We ran WC on the (11-20) surface of NiAgCu5 in R3m (6.5 Å film) (remark: doubtful: it includes the strain energy of another functional's geometry) and found that its γ_surf is 2.0 J/m^2.
When a (11-20) slab of rhombohedral SrMgPd4Sn2 in R-3m (9.0 Å film) is calculated with r2SCAN+D3(BJ)-ATM (remark: doubtful), the DOS within ~0.2 eV of E_F is 0.433 states/eV per atom.
We ran TPSS on Sb_Ga^{0} (site 3 of 6) in orthorhombic Ga6PAs4Sb in Pmm2 (24-atom cell, from the pure elements) (remark: doubtful: it includes the strain energy of another functional's geometry) and found that its E_form is 2.4 eV.
We ran PBEsol on a (001) slab of pseudo-scheelite CsO4I (7.2 Å film) and found that its γ_surf is 0.1 J/m^2.
When V_Zr^{0} in rhombohedral Zr2AlN in R-3m (52-atom cell) is calculated with PBEsol, the DOS within ~0.4 eV of E_F is 0.401 states/eV per atom.
When monoclinic W2Mo2NbCrC6 in Cm is calculated with PBEsol (remark: doubtful: it relaxed to a cell whose proportions differ from the given one's by over 8%), the ΔH_f is -0.2 eV atom⁻¹.
When a (001) slab of orthorhombic Sc6Ru5Sn in Immm (13.5 Å film) is calculated with HSE06, the DOS within ~0.2 eV of E_F is 0.530 states/eV per atom.
When a (110) slab of tetragonal V3Ru2 in P4/mmm (8.4 Å film) is calculated with vdW-DF3-opt1 (remark: doubtful: it includes the strain energy of another functional's geometry), the γ_surf is 2.9 J/m^2.
When orthorhombic CsRbTlSb in Imm2 is calculated with HSE06, the a is 4.645 Å, the lattice parameter b is 6.377 Å, the unit-cell edge length c is 12.07 Å, the D_calc is 5.058 g/cm^3, the mean nearest-neighbour distance is 3.424 Å and the shortest interatomic distance d_min is 2.988 Å.
When Pt_Cu^{0} (site 1 of 2) in tetragonal PtCu6Zn in P4/mmm (32-atom cell) is calculated with r2SCAN+SOC, the DOS within ~0.4 eV of E_F is 0.292 states/eV per atom.
We ran r2SCAN on a (11-20) slab of rhombohedral InGaAl3Sb5 in R3m (8.8 Å film) and found that its γ_surf is 0.5 J/m^2.
When a (11-20) slab of trigonal FeCo4Ni in P3m1 (4.9 Å film) is calculated with HSE06 (remark: doubtful: the cells may differ in a second way, such as a distortion that only some of them made, so their differences needn't come from the stated change), the DOS within ~0.2 eV of E_F is 0.196 states/eV per atom and the spin polarization near E_F is 44.91 %.
We ran PBEsol+D3 on a (010) slab of orthorhombic MgCd2SSe2 in Cmc21 (3.6 Å film) and found that its E_vac − E_VBM is 5.9 eV.
As measured, CdGa2O4 (Fd-3m) has a band gap of 3.5 eV (powder, diffuse reflectance). When orthorhombic CdGa2O4 in Ama2 is calculated with DD-RSH-CAM, the calculated largest spacing between adjacent energy levels near the Fermi level is 4.295 eV and the calculated highest occupied to lowest unoccupied eigenvalue gap is 4.295 eV.
We ran MS0 on cubic CoNi7 in Fm-3m (remark: doubtful: it includes the strain energy of another functional's geometry) and found that its enthalpy of mixing ΔH_mix with respect to pure Fm-3m nickel and Fm-3m cobalt is -60.58 meV per atom.
We ran PBEsol on a (110) slab of cubic SrAuBi in F-43m (10.0 Å film) and found that its conduction band minimum below the vacuum level is 3.0 eV.
When Ti_W in rhombohedral TaW2Mo2 in R-3m (1 in 14) is calculated with r2SCAN, the energy of substitution is -0.3 eV.
When a slab cut parallel to the (110) plane of Ta3Cr (about 9 Å thick, with W for the outermost Cr) is calculated with r2SCAN, the DOS within ~0.2 eV of E_F is 0.938 states/eV per atom.
When a freestanding sheet of orthorhombic SnTeS4 in Pmn21 (3 layers) is calculated with r2SCAN+D3(BJ), the calculated direct band gap is 1.219 eV.
We ran HSE06 on a (11-20) slab of NiAs-type AlP (8.9 Å film) and found that its workfunction is 5.8 eV.
We ran r2SCAN on a neutral O vacancy (next to 2 Mg, 1 Sn and 1 Zn) in Mg3ZnSn2O8 in Imm2 (28-atom cell) and found that its mean outward displacement of first-shell atoms from the defect site is 0.015 Å and its largest host-atom relaxation distance is 0.276 Å.
We ran r2SCAN+rVV10 on hexagonal Ru3Rh in P63/mmc and found that its DOS within ~0.4 eV of E_F is 0.872 states/eV per atom.
As measured, GaP (P63mc) has a band gap of 2.19 eV (nanostructure, film, 10 K, photoluminescence excitation). When the (11-20) surface of wurtzite GaP in P63mc (7.7 Å film) is calculated with HSE06@PBE, the calculated direct band gap is 2.646 eV.
We ran HSE06 on a (100) slab of tetragonal ZrMnPt2 in I4/mmm (8.0 Å film) and found that its net magnetic moment μ is 1.1 μ_B/atom.
We ran BEEF-vdW on a freestanding sheet of monoclinic TaMo3S4Se4 in Pm (2 layers) and found that its DOS within ~0.2 eV of E_F is 0.319 states/eV per atom.
We ran PBEsol on monoclinic Au4Ag7Sb in C2/m (remark: without LO-TO splitting) and found that its highest-frequency Γ mode without LO–TO splitting is 160 cm-1.
We ran r2SCAN on a (11-20) slab of hexagonal AgNiS2 in P63/mmc (5.0 Å film) and found that its mean nearest-neighbour distance is 2.229 Å, its geometric slab thickness excluding atomic radii is 3.373 Å and its shortest interatomic distance d_min is 2.168 Å.
We ran MACE-MPA-0 (machine-learned potential) on hexagonal Sr2AgPdNi7Au in P-6m2 and found that its C44 is 49.92 GPa, its highest Gamma-point phonon wavenumber of the calculated cell is 242.2 cm-1, its mixing enthalpy with respect to P-6m2 Sr2AgPdAu8 and P-6m2 Sr2AgPdNi8 is 13.42 meV per atom, its ν_VRH is 0.291, its polycrystalline longitudinal sound velocity is 4.389 km s⁻¹ and its shear sound speed (polycrystalline) is 2.384 km s⁻¹.
When a slab cut parallel to the (110) plane of Mg4In3Ga2 (about 8 Å thick (on the ordered crystal's own axes), with Cd for the outermost In) is calculated with PBEsol, the workfunction is 3.8 eV.
When orthorhombic Ta2W6NbMo in Amm2 is calculated with PBEsol, the DOS within ~0.4 eV of E_F is 0.470 states/eV per atom, the Hill shear modulus is 123.7 GPa, the E_VRH is 323.7 GPa, the highest Gamma-point phonon wavenumber of the calculated cell is 271.8 cm-1, the mixing enthalpy with respect to Fmm2 TaW3Mo and Fmm2 TaW3Nb is -15.87 meV per atom and the ν_VRH is 0.308.
We ran HSE06 on a (001) slab of orthorhombic Zr2Sn in Pnma (4.6 Å film) (remark: doubtful: it includes the strain energy of another functional's geometry) and found that its γ_surf is 1.8 J/m^2.
We ran r2SCAN+D3(BJ) on Bi_Sn in monoclinic Sn2GeS2Se4 in C2/m (1 in 6) (remark: doubtful) and found that its net spin magnetic moment per cell is 0.000 μB and its largest atomic spin magnetic moment is 0.000 μB.